First-principles data

formula  symmetry  system  lab value  theory  remark  result
Li₂Mg₂O₁₁Si₄  P-1, no. 2  -  -  r2SCAN  -  total magnetic moment per atom 0.00 μ_B/atom
ordered In₀.₀₆₂₅Ga₁.₉₃₇₅O₃  R3, no. 146  -  -  B3LYP  -  mean atomic volume 10.0 Å³ per atom
TlBiSe2  R-3m  -  -  HSE06  -  calculated bandgap energy 0.60 eV
Ba₂S₂Se₂Zr  I4/mmm, no. 139  -  -  r2SCAN+rVV10  -  modulus of rigidity 30 GPa; E-modulus 78 GPa
Ga₂NSc₆  Fm-3m, no. 225  -  -  r2SCAN  -  mean atomic volume 18.8 Å³ per atom
arsenopyrite-type RuSbTe  -  -  -  r2SCAN  -  modulus of rigidity 81 GPa; E-modulus 197 GPa
AsLiMnO₅(110)  P-1, no. 2  -  -  HSE06, as a correction to r2SCAN+U+rVV10  about 0.6 eV more on a face of like energy  ionization energy I from DFT-HSE06 8.48 eV; hybrid-functional (HSE06) electron affinity at the most stable facet 5.67 eV
Ti4GaN2  Cmcm  (023) surface  -  r2SCAN  -  surface energy σ 2.12 J m-2
BaAu11Zn  C2/m  -  -  r2SCAN  -  mass per unit volume 15.56 g/cm3; energy relative to competing phases 13 meV per atom; E_coh 3.40 eV atom⁻¹; DOS(E_F) 0.29 per eV per atom
GaMn₃V₂(11-20)  P-3m1, no. 164  -  -  RPBE  -  RPBE adsorption energy of H -0.74 eV; RPBE-calculated adsorption energy E_ads for OH -1.26 eV; difference in adsorption energy (H minus OH) calculated with the RPBE functional 0.52 eV
GdIn₃  Pm-3m, no. 221  -  -  r2SCAN  -  formation energy per atom -0.53 eV atom⁻¹
AuSe₄Sn₅(001)  I4/mmm, no. 139  -  -  the study of adsorption in HSE06 (starting from r2SCAN+rVV10's structures)  -  ΔE_ads(CO) at the HSE06 level -0.01 eV
Nd4O4Se3  Amm2  -  -  r2SCAN  -  modulus of rigidity 35 GPa; E-modulus 92 GPa
NTa(10-11)  P-62m, no. 189  -  -  r2SCAN+rVV10  -  surface energy σ 2.93 J m-2
ilmenite CdTiO3  R-3  -  volume = 11.85 Å³/atom (diffraction)  optB86b-vdW  -  mean atomic volume 11.9 Å³ per atom
orthorhombic BeN₂Si  -  -  -  a search for surface states (r2SCAN)  -  calculated energy depth to which empty surface states extend into the bandgap 1.17 eV; calculated intrusion of filled surface bands into the bulk gap 0.41 eV; calculated energy range of the band gap covered by surface states 1.58 eV
AuIn₂Sr  Cmcm, no. 63  -  -  r2SCAN  -  formation energy per atom -0.64 eV atom⁻¹
AuNb₄(010)  Fmmm, no. 69  -  -  r2SCAN  -  E_vac − E_F 4.47 eV
AuPrZn  Pnma, no. 62  -  -  r2SCAN+rVV10  -  Wulff shape elongation 1.06; flatness of the crystal's equilibrium form 1.18; fraction of the Wulff shape covered by the predominant {hkl} family 31 %; weighted surface energy of the Wulff shape 1.25 J m-2; 5 nm particle formation energy -0.478 eV atom⁻¹; sphericity of the Wulff shape 0.94
Hf3N4  Pnma  -  Hf3N4 (cubic (c-Hf3N4), I-43d): density = 13.06 g/cm³  r2SCAN  -  mass per unit volume 12.19 g/cm3; E_coh 7.26 eV atom⁻¹
Mg₂O₄Zr  C2/m, no. 12  Tiᵢ center  -  the study of a defect (r2SCAN, against HSE06's band edges)  -  E_f(defect) at E_F = (E_V + E_C)/2 for the most favorable chemical potentials -1.55 eV; formation energy of the interstitial with the Fermi level at midgap, referenced to the pure element -1.81 eV
Ag₇O₄₈V₁₈  P1, no. 1  -  -  r2SCAN+U  -  mass per unit volume 4.42 g/cm3; energy relative to competing phases 1 meV per atom
CsC4O3N2H4Br  P21/c  -  -  r2SCAN  -  formation energy per atom -0.78 eV atom⁻¹
Ca₂RhZn₆(10-11)  R-3m, no. 166  -  -  r2SCAN  -  surface energy σ 0.96 J m-2
tetragonal Ni₃P  -  -  density = 7.7 g/cm³ (Fe3P type, 298 K)  r2SCAN  -  mass per unit volume 8.08 g/cm3; energy relative to competing phases -16 meV per atom; E_coh 4.76 eV atom⁻¹; DOS(E_F) 0.54 per eV per atom
BaLa2O4  Fd-3m  -  -  HSE06  -  mean atomic volume 20.5 Å³ per atom
Fe₅Pt₃  Cmmm, no. 65  -  -  PBEsol  -  highest magnetic moment on any atom 2.77 Bohr magnetons; magnetization 1.65 T; magnitude of the spin polarization at the Fermi level 51 %; lowest energy among non-FM spin configurations, referenced to FM 10 meV per magnetic atom
CaGaSm(210)  Pnma, no. 62  -  -  r2SCAN  -  surface energy σ 0.93 J m-2
moganite (O₂Si)  C2/c, no. 15  (11-2) slab  O2Si (amorphous): mean surface energy = 0.27 J/m² (surface enthalpy)  r2SCAN+rVV10  -  surface energy σ 1.91 J m-2
BaNdCo2O5  Pmmm  -  -  r2SCAN  4f moments left out; the magnetic order is undecided  total magnetic moment per atom 0.10 μ_B/atom
Cs₃I₇In₂  I4/mmm, no. 139  neutral v_I center  -  r2SCAN+rVV10  -  total magnetic moment change ΔM upon vacancy formation 0.00 Bohr magnetons
La12Ag3MgGe4S28  P3  -  -  r2SCANh  -  mean atomic volume 23.2 Å³ per atom